Simulation summary

compound	space group	case	theory	remark	result	experimental value
hcp Ti	-	-	DFT (PBEsol)	-	lowest zone-centre optic mode frequency (negative when imaginary) 127.0 cm⁻¹	-
Ni5PdFeRe	P4/mmm	-	DFT (PBE)	-	volume per atom 12.1 Å³/atom	-
Fe3CoB4	Pm	-3.6% (010) biaxial strain, out-of-plane dimension fixed	DFT (PBE)	-	N(E) within ~0.2 eV of EF 0.702 states/eV per atom; spin polarization near the Fermi level -73.95 %; largest on-site spin moment 1.107 μ_B; strain energy Es 44.99 meV/atom; half-trace of the in-plane stress tensor (compression negative) -27.32 GPa	-
MoTaS2Se2	P3m1	-	PBE+D3(BJ)	-	ρ 7.179 g/cm3; mean NN distance 2.477 Å; unit-cell edge length a 3.290 Å; c 12.31 Å; mean distance d_avg of the 6 nearest atoms from the Ta site 2.516 Å	-
CrLiS2	C2/m	-	DFT (PBE)	-	net spin moment 0.00 μ_B/atom	-
zinc-blende BiGa	F-43m	-	DFT (PBEsol)	without LO-TO splitting	highest optical phonon frequency at Γ 180 cm⁻¹	-
MgSiN2	R-3m	-	DFT (PBEsol)	-	volume per atom 8.4 Å³/atom	-
TiBaO3	Amm2	uniaxially strained by -2.4% along [100]	DFT (PBE)	-	unit-cell edge length a 3.886 Å; b 5.880 Å; c 5.951 Å; ρ 5.694 g/cm3; mean NN distance 2.054 Å; shortest bond length from Ba to its first coordination sphere 2.781 Å	TiBaO3 (Amm2): a = 3.99, b = 5.669, c = 5.682 Å (diffraction, on the paper's own axes); unstrained TiBaO3 (tetragonal, P4mm): density 6000 kg/m³
TaScBa2O6	Amm2	-	DFT (PBE)	doubtful	conduction-band effective mass 0.74 mₑ	-
PtHfSe4	P2/m	+1.6% (100) biaxial strain, out-of-plane dimension fixed	PBE+D3(BJ)	doubtful: the gap is so narrow that the bands may be crossed or inverted	computed band gap 0.05 eV	-
GaInP2	P3m1	uniaxially strained by +3% along [11-20]	PBE+D3(BJ)	-	strain energy Es 6.173 meV/atom; uniaxial normal stress (compression negative) 2.797 GPa	-
Ga3YN4	P-6m2	-	DFT-LDA	doubtful: it includes the strain energy of another functional's geometry	formation energy from the elements -0.68 eV atom⁻¹	-
Al3GaO6	Cm	+1.6% [001] uniaxial strain, lateral dimensions fixed	DFT (PBEsol)	-	conduction-band effective mass 0.34 mₑ	-
TiYAl2O6	P4/mmm	-	r2SCAN+rVV10	doubtful: it includes the strain energy of another functional's geometry	formation energy from the elements -3.15 eV atom⁻¹	-
h-BN	P63/mmc	-	r2SCAN meta-GGA	-	conduction-band effective mass 0.55 mₑ	-
antiperovskite Co4N	-	-	DFT (PBEsol)	-	elastic stiffness c44 88.16 GPa; largest on-site spin moment 1.902 μ_B	Co4N (Pm-3m): ordered moment 1.48 μB (film, for Co, 300 K, XMCD)
RuSi2	Fm-3m	-	SCAN	doubtful: it includes the strain energy of another functional's geometry	formation energy from the elements -0.24 eV atom⁻¹	RuSi2 (phase not stated): formation enthalpy -0.231 eV/atom (298 K)
Ga3InAl2Sb6	P31m	+2.4% (0001) biaxial strain, out-of-plane dimension fixed	DFT (PBEsol)	-	mean NN distance 2.705 Å; shortest bond length from Sb to its first coordination sphere 2.683 Å; largest Sb–ligand distance in the first coordination shell 2.844 Å	-
AlScO3	R3c	uniaxially strained by +1% along [1-100]	DFT (PBEsol)	-	computed band gap 4.71 eV	-
2H-GaSb	-	-	DFT-LDA	-	elastic stiffness c44 25.46 GPa; Poisson's ratio (Voigt–Reuss–Hill average) 0.248; Vickers hardness HV from an empirical formula 4.867 GPa; aggregate compressional wave velocity VP 4.119 km s⁻¹; S-wave velocity of the polycrystalline material 2.383 km s⁻¹; Debye temperature (elastic) 259.3 K	GaSb (F-43m): Knoop hardness 450 kgf/mm² (25 g load, orientation-dependent), longitudinal speed of sound 4.26 km/s (298 K), transverse speed of sound 2.52 km/s; GaSb (sphalerite, F-43m): Poisson's ratio 0.3; GaSb (zincblende, F-43m): Debye temperature 274 K (200 K, calorimetric)
MnBaLiF6	Cc	-	r2SCAN meta-GGA	-	largest on-site spin moment 3.740 μ_B	-
ReMoSe3Te	P3m1	-	LDA (VWN)	-	N(E) within ~0.2 eV of EF 0.578 states/eV per atom; largest on-site spin moment 0.000 μ_B	-
Sn2GeSi3N8	C2	-0.8% biaxial strain in the (001) plane	DFT (PBE)	-	unit-cell edge length a 9.644 Å; b 6.869 Å; c 6.819 Å; ρ 5.159 g/cm3; mean NN distance 1.799 Å; shortest bond length from N to its first coordination sphere 1.741 Å	-
SnCe2S5	Pbam	under biaxial strain of +0.5% in the (100) plane	DFT-LDA	-	largest S–ligand distance in the first coordination shell 2.767 Å; strain perpendicular to the (100) plane -0.398 %	-
MoWS4	Pm	under biaxial strain of +2.25% in the (001) plane	MACE-MPA-0+D3(BJ) (machine-learned potential)	-	volume per atom 18.3 Å³/atom	-
half-Heusler BiPtDy	-	under biaxial strain of +2.4% in the (001) plane	DFT (PBEsol)	-	net spin moment 1.61 μ_B/atom	-
Ga3In2Sb5	R3m	-	PW91	-	computed band gap 0.00 eV	Ga0.6In0.4Sb (alloy, F-43m): band gap 0.4 eV (polycrystal, 300 K, electrical and optical)
Ti2SrBaO6	P4/mmm	-	DFT-LDA	-	formation energy from the elements -3.51 eV atom⁻¹	-
Ti4Ni4Ge7	I4/mmm	-	DFT (PBE)	-	largest on-site spin moment 0.000 μ_B	-
zinc-blende SnGe	-	-	PET-MAD-S 1.6 (machine-learned potential)	-	volume per atom 29.1 Å³/atom	-
AlTiN2	P3m1	-	MACE-MPA-0 (machine-learned potential)	-	lowest zone-centre optic mode frequency (negative when imaginary) 88.87 cm⁻¹	-
InPO4	Pnma	uniaxially strained by +2.4% along [010]	r2SCAN meta-GGA	-	unit-cell edge length a 8.866 Å; b 7.093 Å; c 4.802 Å; ρ 4.614 g/cm3; mean NN distance 1.621 Å; shortest bond length from In to its first coordination sphere 2.057 Å	unstrained InPO4 (Cmcm): density 4.9 g/cm³